crystal & space group & case & theory & remark & result & lab value \\
\hline
Ir$_{2}$Sn$_{2}$SeS & P-1 & 4/4 SL & r²SCAN+SOC & - & E$_{f}$ -0.5 eV atom⁻¹ & - \\
ZnSnTe2 & P-3m1 & 3 + 3 superlattice & DFT (r2SCAN) & - & atomic volume 28 A^3/atom & - \\
Ta$_{2}$Zn$_{3}$Pt$_{3}$ & Pmm2 & 1/1 SL & DFT (r2SCAN) & - & atomic volume 15 A^3/atom & - \\
HfLi$_{2}$AgAuHg & Pm & 1/1 SL & DFT (PBEsol) & - & E$_{f}$ -0.2 eV atom⁻¹ & - \\
BaSrCd$_{2}$Bi$_{2}$H$_{2}$ & P4mm & 1/1 SL & DFT (r2SCAN) & - & m$_{h}$* (harmonic average over directions) 0.686 m₀; median energy of optical excitations 3.069 eV & - \\
Ti$_{2}$CrCo & P4/mmm & - & WC & doubtful: it includes the strain energy of another functional's geometry & E$_{f}$ -0.2 eV atom⁻¹ & - \\
ordered InSe$_{0.5}$S$_{0.5}$ & P4/mmm & 1/1 SL & HSE12s & - & D(E) averaged from about 0.4 eV below to about 0.4 eV above E$_{F}$ 0.380 states/eV per atom & - \\
Cd2TeSSe4 & C2/m & (2+2) SL & DFT (PBEsol) & - & E$_{f}$ -0.1 eV atom⁻¹ & - \\
PtAuAl & Cmmm & 1/1 SL & DFT (r2SCAN) & - & B$_{0}$ 162 GPa & - \\
NiAs-type SnCu & P6$_{3}$/mmc & - & DFT (r2SCAN) & - & atomic volume 19 A^3/atom & volume 19.33 Å³/atom (diffraction) \\
TbYCuInC & Pmmm & 1 + 1 superlattice & DFT (PBEsol) & - & crystal density 7.641 g/cm3; average nearest-neighbor distance 2.393 Å; a-axis lattice constant 3.867 Å; b lattice parameter 4.941 Å; unit-cell edge length c 4.984 Å; average distance between Y and its 2 nearest neighbours 2.492 Å & - \\
CsMnBr3 & P63/mmc & - & DD-r²SCANH & not the ground state & max. atomic spin moment m$_{s}$ 4.703 μB & ordered moment 3.5 μB (CsNiCl3 type, for Mn, 4.5 K) \\